crystal & space group & case & measured & functional & remark & calculated band gap [eV] \\
\hline
Tl2FBr & R-3m, #166 & keeping the Cs2FBr lattice & - & evGW@r2SCAN & - & 4.9 \\
NaMgLa2 & Pmm2, #25 & - & - & r2SCAN+SOC & - & 0.0 \\
double half-Heusler Ti2Ni2InSb & - & - & - & HISS & - & 0.5 \\
silicon(IV) oxide (SiO2) & P6322, #182 & - & SiO2 (P3121): band gap = 8.6 eV (XPS valence edge plus core-level electron energy loss onset) & DFT-HSE06 & - & 7.3 \\
AgYGaSn & Pmmm, #47 & keeping the MgYGaSn lattice & - & vdW-DF3-opt2 & - & 0.0 \\
GaAlAsBi & P3m1, #156 & - & - & DFT-r2SCAN & - & 0.0 \\
Ga2AlSb3 & Pmm2, #25 & - & - & PBE0 & - & 1.6 \\
indium(II) telluride (InTe) & R-3m, #166 & -2.4% (0001) biaxial strain & unstrained InTe (tetragonal TlSe-type, I4/mcm): band gap = 0.4 eV (77 K, scanning tunnelling spectroscopy) & rev-vdW-DF2 & doubtful: two programs disagree under rev-vdW-DF2 & 0.4 \\